We ran HSE06 on BeZn4S2Se3 in R3m and found that its calculated band gap is 2.75 eV.

We ran HSE06 on MoZn2Al in P4/mmm (+4.5% shear strain between [100] and [001]) and found that its calculated band gap is 0.00 eV.

When PtMoNb$_{2}$ in Immm is calculated with HSE06, the calculated band gap is 0.00 eV.

When TiMgN$_{2}$ in R$\bar{3}$m (+1% biaxial strain in the (0001) plane) is calculated with MGGAC, the calculated band gap is 0.99 eV.

We ran optB88-vdW on Mo$_{4}$W$_{2}$C$_{5}$Si in P3m1 and found that its calculated band gap is 0.00 eV.

When SrAgO2 in P4/mmm (-0.8% uniaxial strain along [001]) is calculated with PBEsol, the calculated band gap is 0.00 eV.

When Cd2Zn2S3Te in P3m1 is calculated with r2SCAN, the calculated band gap is 0.00 eV.

We ran HSE06 on 2H-tungsten ditelluride in P6$_{3}$/mmc (remark: doubtful: the k-points may have missed a band edge, or a crossing of bands) and found that its calculated band gap is 1.27 eV. When WTe2 (1T' monolayer, Pmn21) is measured, the band gap is 0.06 eV (monolayer, film, ARPES).

We ran HSE06 on Sn7Se2Te5 in C2/m (on the lattice of Pb7Se2Te5) and found that its calculated band gap is 0.25 eV.

When Zn$_{3}$Cd$_{3}$S$_{4}$Se$_{2}$ in P3m1 is calculated with HSE06, the calculated band gap is 2.22 eV.

We ran HSE06 on In$_{3}$SbSe$_{2}$ in Immm (at 0.5 GPa) and found that its calculated band gap is 0.00 eV.

We ran evGW0@r2SCAN on Ga$_{2}$S$_{2}$Se in I4$_{1}$md and found that its calculated band gap is 4.17 eV.

We ran HSE06 on TlCdCsCl$_{6}$ in P312 (-0.75% biaxial strain in the (0001) plane) and found that its calculated band gap is 3.47 eV.

When BiSbIn$_{2}$O$_{6}$ in R3 is calculated with BEEF-vdW, the calculated band gap is 2.62 eV.

When SnAgAuBaGe in C2 is calculated with HISS+SOC, the calculated band gap is 0.00 eV.

When AuAg2Sn in P4/mmm is calculated with HSE06, the calculated band gap is 0.00 eV.

We ran MS0 on MoNbSi$_{4}$ in C2/m and found that its calculated band gap is 0.00 eV.

We ran PBEsol+SOC on B20 AlPt (-1.6% biaxial strain in the (111) plane) and found that its calculated band gap is 0.00 eV. Experiment gives unstrained AlPt (P213) a band gap of 0 eV (a metal, no gap).

We ran rMGGAC on Se in P42/mnm and found that its calculated band gap is 0.00 eV. As measured, Se (grey (trigonal), P3121) has a band gap of 1.8 eV.

We ran PBEsol on Al$_{4}$NP$_{2}$As in R3m (at 6 GPa) and found that its calculated band gap is 0.00 eV.

We ran optB88-vdW+SOC on AlMn$_{2}$Si in Immm and found that its calculated band gap is 0.00 eV.

We ran MS2 on AgCuIn2Te4 in I-4 and found that its calculated band gap is 0.25 eV.

When NiCu in P-6m2 is calculated with HSE06, the calculated band gap is 0.00 eV.

When CuZnBa in P$\bar{6}$m2 (on the lattice of BaAuCu) is calculated with HSE06, the calculated band gap is 0.00 eV.

When BaZnS2 in R-3m is calculated with RS-DDH, the calculated band gap is 4.58 eV.

We ran HSE06 on In2BNP2 in Cm and found that its calculated band gap is 0.47 eV.

We ran r2SCAN+SOC on Ir$_{3}$Mg$_{2}$Sb in P$\bar{3}$m1 and found that its calculated band gap is 0.00 eV.

We ran HSE06 on C in Fd-3m and found that its calculated band gap is 5.34 eV. Experiment gives C (Fd-3m) a band gap of 5.4 eV (diamond, 0 K).

We ran DD-RSH-CAM on Cs2K2OI2 in I4/mmm and found that its calculated band gap is 4.43 eV.

When In$_{5}$As$_{3}$S$_{2}$O in Pmm2 is calculated with HSE06, the calculated band gap is 1.00 eV.

We ran HSE06 on ordered Ge$_{0.75}$Si$_{0.25}$ in P3m1 and found that its calculated band gap is 0.59 eV.

We ran HSE12s on TiCaLa$_{2}$O$_{6}$ in R$\bar{3}$ (on the lattice of La2PbTiO6) and found that its calculated band gap is 4.99 eV.